formula  symmetry  case  theory  remark  result  measured
tetragonal zirconium titanate  I-4m2  neutral vacancy on the O sublattice (next to 2 Ti and 1 Zr), +1.6% biaxial strain in the (001) plane, 30-atom supercell  DFT-PBE  doubtful: the moment doesn't fit the electron count, so bands are partly filled on this k-mesh  total magnetic moment per cell 1.118 Bohr magnetons; maximum atom-resolved spin moment 0.226 Bohr magnetons  -
β-gallia  C2/m  (100)-oriented surface, film 17.9 angstroms in thickness  vdW-DF2  doubtful: it includes the strain energy of another functional's geometry  surface formation energy 0.5 J m⁻²  -
hexagonal VAlC2  P63mc  Pb substitutional on Al, 1/8 substitution  DFT-PBEsol  -  calculated largest eigenvalue gap in the neighborhood of the Fermi level 0.531 eV; calculated electronic gap between occupied and empty levels 0.000 eV  -
trigonal Ge3Si  P3m1  As substitutional on Si (site 3 of 3), 1/9 substitution  revPBE  doubtful  total magnetic moment per cell 0.333 Bohr magnetons; maximum atom-resolved spin moment 0.045 Bohr magnetons  -
MnPS3  C2/m  neutral Mn vacancy, 30-atom cell  vdW-DF  -  total magnetic moment per cell 3 Bohr magnetons; maximum atom-resolved spin moment 4.372 Bohr magnetons  -
monoclinic NiFeB2  P21/m  (010)-oriented surface, film 9.0 angstroms in thickness  MACE-MPA-0 (machine-learned potential)  -  surface formation energy 2.6 J m⁻²  -
2H-gallium(III) phosphide  -  (11-20)-oriented surface, film 5.7 angstroms in thickness  rSCAN  -  calculated minimum direct energy gap 1.729 eV  GaP (P63mc): band gap = 2.19 eV (nanostructure, film, 10 K, photoluminescence excitation)
orthorhombic TaLaN2O  Fmmm  Se substitutional on N (6-fold site), 1/12 substitution  DFT-r2SCAN  doubtful: it includes the strain energy of another functional's geometry  energy of substitution 2.6 eV  -
rhombohedral AlGaN2  R3m  (11-20)-oriented surface, film 6.3 angstroms in thickness  HSEsol  -  calculated minimum direct energy gap 3.360 eV  -
rhombohedral Sb2Se2Te  R3m  ε_biaxial = +2%, strain plane (0001)  PBE0@PBE  -  calculated largest eigenvalue gap in the neighborhood of the Fermi level 0.898 eV; calculated electronic gap between occupied and empty levels 0.898 eV  -
trigonal WTaSSe3  P3m1  Sb substitutional on W, 1/4 substitution  rVV10  -  a 3.493 Å; length of lattice vector c 12.58 Å; average distance from the dopant site to its 6 nearest neighbors 2.708 Å; lattice volume change on a per-atom basis 4.087 %  -
monoclinic ZnMgLi4SiGeO8  Pm  -  DFT-PBEsol  -  atomic volume 10 Å³ per atom  -